DFT results

We ran AM05 on MoTi [Cmmm] (sheared by +3.6% between the [100] and [010] axes) and found that its density of states within about 0.2 eV of the Fermi level is 1.163 states/eV per atom, its mean Fermi velocity is 4.526 10⁵ m/s, its energy relative to the unstrained cell is 3.201 meV/atom and its shear stress is 1.946 GPa.

When NiFe$_{7}$ [C2/m] is calculated with WC, the density of states within about 0.2 eV of the Fermi level is 1.083 states/eV per atom, the spin polarisation near the Fermi level is 11.01 % and the largest spin moment on one atom is 2.115 μB.

We ran PET-OMAD-S (machine-learned potential) on zinc germanium nitride (ZnGeN$_{2}$) [R3m] and found that its formation energy is -0.16 eV per atom.

When Ga$_{2}$BiLaO$_{6}$ [P4/mmm] (at 9 gigapascals) is calculated with DFT (PBE), the lattice constant a is 3.851 Å, the lattice constant c is 7.691 Å, the density is 8.493 g/cm³, the mean distance to the nearest neighbour is 2.082 Å, the shortest distance from Ga to its first shell of neighbours is 1.914 Å and the longest distance from Ga to its first shell of neighbours is 1.931 Å.

We ran DFT (r2SCAN) on niningerite (magnesium sulfide) and found that its bulk modulus is 81 GPa. Experiment gives it a bulk modulus of 78.9 GPa.

We ran RPBE on MnPt [P4/mmm] (sheared by +4.5% between the [100] and [001] axes) and found that its calculated band gap is 0.00 eV. In the lab, unstrained MnPt (P4/mmm) shows a band gap of 0 eV (metallic, no gap).

When Föppl-structure lithium peroxide (+0.75% equibiaxial strain in (0001)) is calculated with DFT (PBEsol), the lowest optical phonon at the zone centre (negative if imaginary) is 133.6 cm⁻¹, the mean electronic relative permittivity is 3.201, the long-wavelength refractive index (mean over directions) is 1.789 and the birefringence (extraordinary less ordinary index) is 0.328.

When TiWO$_{4}$ [Cmmm] is calculated with DFT (PBEsol), the lowest optical phonon at the zone centre (negative if imaginary) is 139.1 cm⁻¹.

When cubic lanthanum aluminate (+0.75% equibiaxial strain in (001)) is calculated with r2SCAN+D4, the calculated band gap is 3.88 eV. Measurements on unstrained LaAlO3 (R-3c) find a band gap of 5.6 eV (single crystal, optical measurement).

We ran DFT-LDA on Ag2HgSiTe4 [I-42m] and found that its lowest optical phonon at the zone centre (negative if imaginary) is 21.77 cm⁻¹.

We ran LAK on PbSiGe$_{2}$ [Pmm2] (+4.5% strain applied along the [100] axis) and found that its volume is 28.6 Å³ per atom.

We ran DFT (PBEsol) on cubic lithium niobate and found that its Poisson's ratio (Hill average) is 0.281, its longitudinal speed of sound in a polycrystal is 9.017 km/s, its transverse speed of sound in a polycrystal is 4.973 km/s and its elastic Debye temperature is 719.1 K. In experiments on LiNbO3 (R3c), the Poisson's ratio is 0.25, the longitudinal speed of sound is 7.4 km/s, the transverse speed of sound is 3.57 km/s and the Debye temperature is 503 K (diffraction, niobium-rich crystal, X-ray Debye-Waller factor).

When TiNbHfO$_{6}$ [Imm2] is calculated with DFT (r2SCAN), the magnetic moment is 0.11 μB per atom.

We ran DFT (PBE) on CuGe$_{3}$Te$_{4}$ [Cmmm] (-0.8% strain applied along the [001] axis) and found that its volume is 25.1 Å³ per atom.

When Ni$_{3}$TiGeSi$_{3}$ [Pm] (ε$_{biax}$ = +4.5% in the (001) plane, all other strains zero) is calculated with DFT (PBE), the density of states within about 0.2 eV of the Fermi level is 0.675 states/eV per atom, the energy relative to the unstrained cell is 44.94 meV/atom and the mean in-plane stress, positive in tension is 10.54 GPa.

When CoFeMn$_{2}$P$_{2}$ [Pmc2$_{1}$] is calculated with DFT (PBE), the lattice constant a is 3.496 Å, the lattice constant b is 6.662 Å and the lattice constant c is 5.807 Å.